DFT results

DFT (PBEsol) predicts that rhombohedral zinc arsenide (#167) has a mean atomic volume of 17.9 A^3/atom. When Zn3As2 (Pn-3m) is measured, the volume is 19.61 Å³/atom (diffraction).
DFT (PBEsol) gives YNiS3 (Pnma) (-1% biaxial strain in the (001) plane) a mean atomic volume of 16.9 A^3/atom.
optB88-vdW gives tetragonal Ag2NaPS4 (#121) a mean atomic volume of 22.9 A^3/atom.
hybrid DFT (HSE06) gives orthorhombic CdBaH4F8 (#22) a mean atomic volume of 12.6 A^3/atom.
SevenNet-0 (machine-learned potential) predicts that Ca2N2S (C2/c) (at 4 GPa) (remark: doubtful) has a mean atomic volume of 16.7 A^3/atom.
PET-OMat-S (machine-learned potential) gives Cu3Au-type Cu3Pd a mean atomic volume of 12.8 A^3/atom. In experiments on it, the volume is 12.56 Å³/atom (diffraction).
DFT (r2SCAN) predicts that CuTaVO6 (P1) (remark: not the ground state) has a mean atomic volume of 11.6 A^3/atom.
DFT (PBEsol) gives monoclinic Co2NbTa (#11) a mean atomic volume of 13.9 A^3/atom.
DFT (PBEsol) gives B2 YCu a mean atomic volume of 20.1 A^3/atom.
PET-MAD-S 1.6 (machine-learned potential) gives Rb2GeH5F (I4mm) a mean atomic volume of 16.3 A^3/atom.
r2SCAN+D3(BJ) gives orthorhombic AlSeCl (#59) a mean atomic volume of 21.4 A^3/atom.
DFT (PBEsol) gives tetragonal NiTaSrAs2 (#119) a mean atomic volume of 20.1 A^3/atom.
DFT (PBEsol) gives tetragonal Al2CS (#115) a mean atomic volume of 15.2 A^3/atom.
PET-MAD-S 1.6 (machine-learned potential) gives Ta2Nb5 (I4/mmm) (+1% biaxial strain in the (001) plane) a mean atomic volume of 18.3 A^3/atom.
DFT (r2SCAN) gives ZrMn6Ge6 (P6/mmm) (spins 120° order) (remark: doubtful) a mean atomic volume of 15.1 A^3/atom. When ZrMn6Ge6 (P6/mmm) is measured, the volume is 14.27 Å³/atom (diffraction).
SevenNet-l3i5 (machine-learned potential) predicts that rhombohedral Mn3ScS4 (#166) has a mean atomic volume of 16.9 A^3/atom.